Computed values

1. Zr5GaBi2 (No. 123): r2SCAN+rVV10 calculated band gap 0.00 eV
2. BaNiTe3 (No. 221): r2SCAN calculated band gap 0.00 eV
3. MgIr2Zn5 (I4mm): HSE06 calculated band gap 0.00 eV
4. YWN3 (No. 67): HSE06 calculated band gap 2.56 eV
5. NbVO4F2 (Pna21): r2SCAN+rVV10 calculated band gap 2.26 eV
6. CaMnSn (No. 189): r2SCAN calculated band gap 0.00 eV
7. LaNb3Ga2B4 (No. 13): r2SCAN calculated band gap 0.00 eV
8. Fr3(TeO3)At (No. 143): r2SCANh calculated band gap 4.40 eV
9. InTiIrO5 (No. 2): r2SCAN+U calculated band gap 1.65 eV
10. Hg4SiO4 (No. 15): r2SCAN+rVV10 calculated band gap 1.47 eV
11. HfWRu (No. 216): r2SCAN calculated band gap 0.00 eV
12. Ca2Mg4NiSe7 (R-3m): HSE06 calculated band gap 2.24 eV
13. zircon-type holmium vanadate: HSE06 (remark: 4f levels left out) calculated band gap 4.48 eV; vs observed: band gap = 3.79 eV (optical absorption)
14. 2H-tungsten(IV) selenide: G0W0 with spin-orbit coupling calculated band gap 1.39 eV; vs observed: band gap = 1.3 eV (2H, time-resolved ARPES)
15. Th2COTe (No. 119): r2SCAN+rVV10 calculated band gap 1.19 eV
16. lithium orthophosphate (No. 218): HSE06 calculated band gap 7.49 eV; vs observed: Li3PO4 (γ, Pnma): band gap = 8.0 eV (single crystal)
17. ordered Mg3Sb0.5As1.5 (No. 206): r2SCANh calculated band gap 1.87 eV
18. SrCaAlAsO6 (No. 8): r2SCAN calculated band gap 2.70 eV
19. Nd2TiVO6 (P2/c): HSE06 (remark: 4f levels left out) calculated band gap 1.57 eV
20. B8O3S6 (No. 5): HSE06 calculated band gap 3.89 eV
21. TiNi2Si2Bi (No. 6): r2SCAN calculated band gap 0.00 eV
22. ordered Na0.5Li0.5LuN4O12 (No. 1): HSE06 calculated band gap 5.39 eV
23. Na2SnOsO6 (No. 14): HSE06 calculated band gap 0.94 eV
24. SnNbO3F (No. 9): HSE06 calculated band gap 3.28 eV
25. boron trisulfide (No. 9): HSE06 calculated band gap 3.70 eV; vs observed: B2S3 (phase not stated): band gap = 3.7 eV
26. CaMn2Ge2H (No. 123): r2SCAN calculated band gap 0.00 eV
27. Mn5As2Te2 (No. 115): HSE06 calculated band gap 1.34 eV
28. BaAlO2(O2) (No. 1): r2SCAN calculated band gap 0.66 eV
29. CaTa3O6 (No. 71): r2SCANh calculated band gap 0.00 eV
30. In3C (No. 166): r2SCAN calculated band gap 0.00 eV
31. Cu6InO8 (No. 225): r2SCAN+U calculated band gap 0.35 eV
32. Tl3SnV4O16 (No. 25): r2SCAN calculated band gap 0.00 eV